How well do first-principles methods describe K2CdP2O7 (C2/c)?

Volume. In the lab it is 13.78 Å³/atom (diffraction). Calculations give 13.86 Å³/atom with r²SCAN.